Computed values

* hcp Cd, at 2 GPa: DFT (PBEsol) volume 20 Å³ per atom; vs observed: Cd (P63/mmc) at ambient pressure: volume = 21.59 Å³/atom (diffraction)
* ScAg2Cd (space group Fm-3m): PET-OMAD-S (machine-learned potential) volume 18 Å³ per atom
* In6PAs2Sb3 (space group P3m1): PET-OMat-S (machine-learned potential) volume 32 Å³ per atom
* InAuClBr (space group Amm2, #38): rev-vdW-DF2 volume 25 Å³ per atom
* Bi₂SnTe₄ (space group I4̄m2, #119), +1% uniaxial strain along [001]: DFT (PBEsol) volume 35 Å³ per atom
* ZnMgO₂ (space group Pmma, #51), +1% biaxial strain in the (100) plane: MACE-MPA-0+D3(BJ) (machine-learned potential) volume 11 Å³ per atom
* wurtzite GaP: DFT (PBE) volume 21 Å³ per atom; vs observed: GaP (F-43m): volume = 20.24 Å³/atom (diffraction)
* Zn₃Sn₂O₅ (space group Imm2, #44): SevenNet-l3i5 (machine-learned potential) volume 15 Å³ per atom